orthorhombic tungsten monoboride
functional: DFT (r2SCAN)
longest center-to-vertex distance in the B coordination polyhedron: 1.864 Å

CrNi3 in R-3m, -3.6% biaxial strain in the (0001) plane, other dimensions held
functional: DFT (PBE)
mean NN distance: 2.400 Å
distance from nickel to the closest atom in its first coordination shell: 2.400 Å
longest center-to-vertex distance in the Ni coordination polyhedron: 2.478 Å

TaSi in P6₃/mmc, under 1.5 GPa
functional: DFT (r2SCAN)
lowest zone-centre optic mode frequency (negative when imaginary): 72.03 cm^-1

MnFePt6 in P4/mmm
functional: DFT (PBEsol)
mean atomic volume: 14.4 A^3/atom

WMoS4 in P-6m2, +2% biaxial strain in the (0001) plane
functional: GFN1-xTB (tight binding)
remark: doubtful: it relaxed to a cell whose proportions differ from the given one's by over 8%
lowest zone-centre optic mode frequency (negative when imaginary): 21.85 cm^-1

chalcopyrite magnesium silicon nitride, under 5 GPa
functional: DFT (PBE)
length of lattice vector a: 4.594 Å
c-axis lattice parameter: 7.959 Å
mass density: 3.179 g/cm³
mean NN distance: 1.834 Å
distance from silicon to the closest atom in its first coordination shell: 1.751 Å
longest center-to-vertex distance in the Si coordination polyhedron: 1.751 Å
experiment: MgSiN2 (Pna21) at ambient pressure: density 3140 kg/m³ (ceramic, 300 K)

SnSSe in C2/m
functional: PBEsol+D3(BJ)
calculated E_g: 0.63 eV
experiment: SnSSe (alloy, P-3m1): band gap 1.59 eV (nanostructure, diffuse reflectance)

TiBiFe₂O₆ in R3, under biaxial strain of -1% in the (11-20) plane
functional: DFT (PBEsol)
mean atomic volume: 11.2 A^3/atom